First-principles data

In₂Sb₂Se₃Te₃ [Imm2]; PET-MAD-S 1.6 (machine-learned potential); lowest ω_opt(Γ) (< 0 if imaginary) -55.11 cm-1
Sn₅Mn₁₂ [R32], on the lattice of Mn12Ge5; DFT (r2SCAN); magnetic moment 1.49 Bohr magnetons per atom
GaAlCuY [Cmc2₁]; WC; near-Fermi-level density of states (DOS, window half-width ≈ 0.2 eV) 0.418 states/eV per atom
Sn₂Ir₂Mg [P-3m1]; DFT-PBEsol; elastic tensor component C33 295.5 GPa; elastic tensor component C44 54.34 GPa; ν (Hill average) 0.320; longitudinal wave velocity of the polycrystalline aggregate 4.328 km s⁻¹; transverse acoustic velocity v_T in polycrystalline form 2.227 km s⁻¹; θ_D from elastic constants 280.0 K
Zn₂MgBa [R3m]; DFT (r2SCAN); near-Fermi-level density of states (DOS, window half-width ≈ 0.2 eV) 0.697 states/eV per atom; mean Fermi velocity ⟨v_F⟩ 4.120 10⁵ m/s
ZrSr₂O₂Te₂ [I4/mmm]; DFT (LDA); mean atomic volume 21.4 Å^3/atom
Ga₆InN₄As₃ [R3m], -0.5% biaxial strain in the (0001) plane; DFT-PBEsol; mean atomic volume 16.3 Å^3/atom
C₂H₆O₆ [P2₁/c]; rVV10 (remark: doubtful); hole effective mass (harmonic mean over directions) 1.778 m_0
MoVTa [Imma]; DFT-PBEsol; near-Fermi-level density of states (DOS, window half-width ≈ 0.2 eV) 0.470 states/eV per atom
ZnPbTe₂ [R3m]; rSCAN; calculated lowest direct bandgap 1.077 eV
Cu₂La₂O₅ [Pbam], -1.2% biaxial strain in the (001) plane; DFT (r2SCAN); mean atomic volume 12.2 Å^3/atom; vs experiment: unstrained Cu2La2O5 (Pbam): volume = 12.53 Å³/atom (diffraction)
Ir₄FeSr₂Ge₃ [P-4m2]; DFT-PBEsol; enthalpy of formation -0.47 eV/atom
Ni₄Pd₄Fe [C2/m]; PBEsol+DMFT; long-time d-shell moment in the paramagnet (maximum over sites) 2.892 μB; largest instantaneous d-shell magnetic moment 3.021 μB
L12 Fe3Pt [Pm-3m]; WC; magnetic moment 2.00 Bohr magnetons per atom; vs experiment: saturation moment per atom = 2.15 μB
In4GaP4Bi [R3m], on the lattice of In4GaAs4Bi; DFT-PBEsol; calculated bandgap 0.00 eV
Sr3Mg3SeTeS4 [C2]; PET-MAD-S 1.6 (machine-learned potential); mean atomic volume 24.4 Å^3/atom
ScPt2Ga7 [I4/mmm]; DFT (r2SCAN); enthalpy of formation -0.61 eV/atom
CSe2 [Pa-3]; HSE06+D3; mean atomic volume 34.5 Å^3/atom
Sc₂N [P6₃mc]; DFT (r2SCAN); mean atomic volume 16.2 Å^3/atom
Pt₂CoFe₃ [P2/m], -2.4% biaxial strain in the (010) plane; PBEsol+SOC; magnetic moment 1.78 Bohr magnetons per atom
Cd₃Ru₂Y [P6/mmm], at 10 GPa; DFT (LDA); near-Fermi-level density of states (DOS, window half-width ≈ 0.2 eV) 0.930 states/eV per atom
AlBN2 [Pmm2], at 4 GPa; r2SCAN+rVV10 (remark: doubtful); electron band mass 0.64 m_0
Hg₂Ge₂PAs₃ [Pc]; DFT (r2SCAN); enthalpy of formation 0.00 eV/atom
KLiCrO4 [I-4], +2% biaxial strain in the (001) plane; r2SCAN+rVV10; electron band mass 3.94 m_0
CrMo₂NbN₂ [P4mm], +2% biaxial strain in the (001) plane; DFT-PBEsol; unit cell dimension a 3.094 angstrom; c 7.468 angstrom; crystallographic density D_x 8.473 g cm⁻³; average nearest-neighbor distance 2.056 angstrom; distance from nitrogen to the closest atom in its first coordination shell 1.978 angstrom; longest N–neighbour distance in the first coordination sphere 2.197 angstrom
CdAu₂SiS₂Se₂ [C2]; DFT (LDA) (remark: doubtful: it includes the strain energy of another functional's geometry); enthalpy of formation -0.25 eV/atom
In₄N₂PAs [P3m1]; revTPSS (remark: doubtful: it includes the strain energy of another functional's geometry); enthalpy of formation 0.17 eV/atom
PdAuSb2 [P-3m1], at 4 GPa; mBEEF; mean atomic volume 20.7 Å^3/atom
C₆H₁₄O₅ [C2], at 3 GPa; rVV10; mean atomic volume 6.9 Å^3/atom
IrYGe₂ [Cmcm], at 9 GPa; v2-sregTM; near-Fermi-level density of states (DOS, window half-width ≈ 0.2 eV) 0.400 states/eV per atom
TiFeN [P4/nmm], spins up-down-up-down; DFT (r2SCAN) (remark: doubtful); energy referenced to the calculation started from parallel spins 646.4 meV per Fe atom
AgC₅N₆H₃ [P2₁/c], -1.2% uniaxial strain along [001]; DFT (r2SCAN) (remark: doubtful: two programs disagree under PBEsol); unit cell dimension a 3.562 angstrom; vs experiment: AgC5N6H3 (P21/c): a = 3.546, b = 12.373, c = 14.679 Å (single crystal, single-crystal X-ray diffraction, on the paper's own axes)